{"compound": "ZrTiPd", "space_group": "P4/mmm, tetragonal", "method": "MS-PBEl", "D(E) averaged from about 0.4 eV below to about 0.4 eV above EF [states/eV per atom]": 0.739}
{"compound": "TiSnS3Se", "space_group": "Pm", "system": "sheet, 1 layer", "method": "rVV10", "formation energy [eV per atom]": -0.78}
{"compound": "RuRhZnSn", "space_group": "F-43m", "system": "(110) surface, 8.7 Å film", "method": "HISS+SOC", "theoretical energy gap [eV]": 0.00}
{"compound": "Pt6AuSn", "space_group": "P4/mmm, tetragonal", "system": "copper-on-gold substitution (Cu_Au), 1 out of 4", "method": "MACE-MPA-0 (machine-learned potential)", "substitutional energy [eV]": -0.53}
{"compound": "BSi2P", "space_group": "I-42d, tetragonal", "method": "r2SCAN+D4", "remark": "doubtful", "conduction-band effective mass [mₑ]": 0.30}
{"compound": "La5P4Sb", "space_group": "C2/m, monoclinic", "system": "(100) facet, 6.2 Å thick layer", "method": "r2SCAN meta-GGA", "γ_surf [J/m2]": 1.50}
{"compound": "TaNiSi", "space_group": "R-3m", "system": "(11-20) surface, 7.7 Å film", "method": "r2SCAN+rVV10", "D(E) averaged from about 0.2 eV below to about 0.2 eV above EF [states/eV per atom]": 0.709}
{"compound": "Au5Ag2Al", "space_group": "Pbam, orthorhombic", "method": "PET-OMAD-S (machine-learned potential)", "arithmetic mean of the Voigt and Reuss shear moduli [GPa]": 23.66, "Young's modulus (Voigt–Reuss–Hill average) [GPa]": 67.18, "Poisson's ratio from the Hill-averaged bulk and shear moduli": 0.419, "speed of sound (longitudinal, polycrystalline) [km s⁻¹]": 3.333, "polycrystalline transverse sound velocity [km s⁻¹]": 1.242, "θD from elastic constants [K]": 164.5}
{"compound": "BaAg4Sb2", "space_group": "P42/mnm", "system": "(100) surface, 8.5 Å film", "method": "DFT (PBEsol)", "D(E) averaged from about 0.2 eV below to about 0.2 eV above EF [states/eV per atom]": 0.248}
{"compound": "RbTiSe2", "space_group": "C2/c, monoclinic", "system": "(001) facet, 5.5 Å thick layer", "method": "HSE03", "E_vac − E_CBM [eV]": 3.61}
{"compound": "Pd3Te2", "space_group": "Cmcm, orthorhombic", "system": "(100) facet, 7.8 Å thick layer", "method": "r2SCAN meta-GGA", "E_vac − EF [eV]": 4.77}
{"compound": "Zr4C2NO", "space_group": "R-3m, rhombohedral", "method": "DFT (PBEsol)", "D(E) averaged from about 0.4 eV below to about 0.4 eV above EF [states/eV per atom]": 0.298}
{"compound": "FrGaSSe", "space_group": "P-1, triclinic", "system": "(100) facet, 11.1 Å thick layer", "method": "HSE06 hybrid DFT", "theoretical energy gap [eV]": 3.35}
{"compound": "perovskite CaNbO3", "system": "(001) facet, 5.5 Å thick layer", "method": "r2SCAN+D3(BJ)", "theoretical energy gap [eV]": 0.00}
{"compound": "BaSe2S", "space_group": "P-42_1m, tetragonal", "system": "calcium-on-barium substitution (Ca_Ba), 1 out of 8", "method": "GW (G₀W₀@HSE06)", "theoretical widest gap in the density of states around EF [eV]": 2.603, "theoretical energy separation between the highest filled and lowest empty states [eV]": 2.603}
{"compound": "TiVO4", "space_group": "Pmma, orthorhombic", "system": "(110) facet, 6.6 Å thick layer", "method": "HISS", "net magnetic moment μ [μB/atom]": 0.17}
{"compound": "KNa2Au3P2", "space_group": "R-3m, rhombohedral", "method": "SevenNet-0+D3(BJ) (machine-learned potential)", "arithmetic mean of the Voigt and Reuss shear moduli [GPa]": 11.10, "Young's modulus (Voigt–Reuss–Hill average) [GPa]": 30.17, "elastic stiffness coefficient c11 [GPa]": 50.12, "elastic stiffness coefficient c12 [GPa]": 29.41, "elastic stiffness coefficient c13 [GPa]": 24.95, "elastic stiffness coefficient c33 [GPa]": 62.94}
{"compound": "SrB2C2", "space_group": "I4/mcm, tetragonal", "system": "(100) facet, 10.8 Å thick layer", "method": "HISS", "theoretical minimum direct band gap [eV]": 2.430}
{"compound": "YMn2GeSi", "space_group": "I4mm, tetragonal", "system": "(100) facet, 5.8 Å thick layer", "method": "r2SCAN meta-GGA", "remark": "doubtful", "E_vac − EF [eV]": 4.02}
{"compound": "CsCo2Se2", "space_group": "I4/mmm, tetragonal", "method": "HSE06 hybrid DFT", "D(E) averaged from about 0.4 eV below to about 0.4 eV above EF [states/eV per atom]": 0.157, "spin polarization ratio near the Fermi energy [%]": -99.95, "max. atomic spin moment ms [Bohr magnetons]": 2.361, "experiment": "ordered moment = 0.772 μB (single crystal, for Co, 10 K, single-crystal neutron diffraction)"}
{"compound": "NaLi2CrO4", "space_group": "I-42m", "system": "neutral Cr vacancy, 32-atom cell, from the pure elements", "method": "HSE06 hybrid DFT", "remark": "doubtful: it includes the strain energy of another functional's geometry", "E_form [eV]": 12.48}
{"compound": "Ti2GaC MAX phase", "space_group": "P63/mmc", "system": "Ag substituting for Ti, 1 in 16", "method": "PET-MAD-S 1.6 (machine-learned potential)", "substitutional energy [eV]": 4.00}
{"compound": "GaAl5N5P", "space_group": "Cm, monoclinic", "system": "carbon-on-nitrogen substitution (C_N) (site 2 of 5), 1 out of 15", "method": "r2SCAN meta-GGA", "remark": "doubtful", "theoretical widest gap in the density of states around EF [eV]": 0.893}
{"compound": "Sc8Te", "space_group": "P-62m, hexagonal", "system": "(10-10) facet, 7.2 Å thick layer", "method": "vdW-DF2", "remark": "doubtful: it includes the strain energy of another functional's geometry", "γ_surf [J/m2]": 1.25}